Simulation summary

matlockite-type calcium hydride bromide, +1% equibiaxial strain in (001); SevenNet-l3i5+D3(BJ) (machine-learned potential); volume: 19.3 Å³/atom; vs observed: unstrained CaHBr (P4/nmm): volume 19.62 Å³/atom (diffraction)
CuPt-ordered GaAlAs2 in R3m, +0.75% uniaxial strain along [0001]; DFT-PBEsol; volume: 23.1 Å³/atom
monoclinic NbTa<sub>5</sub>N<sub>6</sub> in Cm, P = 10 GPa; PET-MAD-S 1.6 (machine-learned potential); volume: 11.1 Å³/atom
orthorhombic arsenic sulfoiodide (AsSI) in Pnma; rev-vdW-DF2; volume: 27.1 Å³/atom
monoclinic TaBiSe<sub>4</sub> in Cm, -1% equibiaxial strain in (100); PBE+D3(BJ); volume: 24.7 Å³/atom
tetragonal Ni<sub>3</sub>Hf<sub>4</sub>As<sub>8</sub> in P-4m2; DFT-PBE; volume: 17.0 Å³/atom
rhombohedral CuAg<sub>3</sub>Br<sub>4</sub> in R-3m; DFT-PBE; volume: 23.5 Å³/atom
α-bismuth(I) iodide; r²SCAN+rVV10; volume: 40.2 Å³/atom; vs observed: volume 39.31 Å³/atom (diffraction)
tetragonal Co<sub>2</sub>IrTi in P4/mmm, -1% equibiaxial strain in (110); MACE-MPA-0 (machine-learned potential); volume: 12.6 Å³/atom
tetragonal Ga<sub>5</sub>P<sub>2</sub>As<sub>3</sub> in I-4m2, -0.8% equibiaxial strain in (001); MACE-MPA-0 (machine-learned potential); volume: 22.3 Å³/atom
hexagonal Co<sub>12</sub>Ti<sub>2</sub>P<sub>7</sub> in P-6; SevenNet-0 (machine-learned potential); volume: 11.3 Å³/atom
monoclinic SnSi<sub>3</sub>Ge<sub>4</sub> in Cm, -0.8% equibiaxial strain in (001); DFT (r2SCAN); volume: 22.8 Å³/atom